Calculated properties

MgAl2Nb6C3 [Cm, #8], Cm ordered phase, 67% dissimilar pairs | r2SCAN+D3(BJ) | mean density of states in a window of roughly ±0.4 eV centred on EF 0.354 states/eV per atom
β-MoB [Cmcm] | AM05 | calculated electronic band gap 0.00 eV [expt.: band gap = 0 eV (β, metallic, no gap)]
C4H12Br4CuN2 [C2/c, #15], external pressure of 6 GPa | rVV10 | cell volume per atom 10.0 Å³ per atom
Hf2TiSSe5 [P3m1, #156], (0001) biaxial strain, ε = +0.5% | DFT-r2SCAN | calculated electronic band gap 0.23 eV
C3H2F6O4S2 [P21, #4], external pressure of 2 GPa | sX-LDA | calculated electronic band gap 7.02 eV
Zn6LaSc [P4/mmm, #123] | PET-OMAD-S (machine-learned potential) | C44 17.95 GPa | ν (Hill average) 0.380 | longitudinal sound velocity vl (polycrystalline) 3.754 km s⁻¹ | transverse acoustic velocity vT in polycrystalline form 1.651 km s⁻¹ | Debye temperature derived from elastic moduli 213.5 K
Ba2Pt3CuSn4 [P-4m2, #115], external pressure of 1 GPa | r2SCAN+SOC | mean density of states in a window of roughly ±0.2 eV centred on EF 0.470 states/eV per atom
Fe3Ge [Fm-3m, #225], under uniaxial strain of +1.5% in the [111] direction | MS2 | magnetization M 1.53 μB per atom [expt.: unstrained Fe3Ge (Fm-3m): saturation moment per atom = 1.323 μB (saturation magnetisation)]
metacinnabar (HgS), biaxially strained by +1.5% in the (001) plane, cell otherwise fixed | DFT-HSE06 | calculated smallest direct gap 0.329 eV [expt.: HgS (F-43m): optical gap = 0.54 eV (film, absorption edge from transmission and reflection)]
4H-ZnS, under uniaxial strain of -2% in the [1-100] direction | DFT-r2SCAN | energy relative to the unstrained structure 2.345 meV per atom | uniaxial stress σ (positive in tension) -1.907 GPa
tetragonal BaTiO3 [P4mm] | AM05 | enthalpy of formation -3.28 eV atom⁻¹ [expt.: formation enthalpy = -397.6 kcal/mol (298 K)]
AgAlS2 [R3m] | DFT-r2SCAN | E_onset (α = 10 μm⁻¹) 3.203 eV | optical reflectivity at a wavelength of 589 nm 23.21 % | refractive index n (λ = 589 nm) 2.860 | 589 nm extinction coefficient 0.002 | refractive index n (λ = 193 nm) 2.817 | 193 nm extinction coefficient 1.855 [expt.: AgAlS2 (chalcopyrite, I-42d): refractive index = 2.3]
Ni3Au4 [I4/mmm, #139], under uniaxial strain of -1.2% in the [100] direction | DFT-r2SCAN | magnetization M 0.20 μB per atom
SnGe5SeTe5 [Cm, #8] | DFT-r2SCAN (remark: doubtful) | reciprocal of the direction-averaged inverse hole effective mass 0.246 m₀
HfVPt2S8 [P2/m, #10] | r2SCAN+D3(BJ) (remark: doubtful: it includes the strain energy of another functional's geometry) | enthalpy of formation -0.90 eV atom⁻¹
Mn2FePtNi8 [Cm, #8], (100) biaxial strain, ε = -0.8% | DFT-PBEsol | calculated electronic band gap 0.00 eV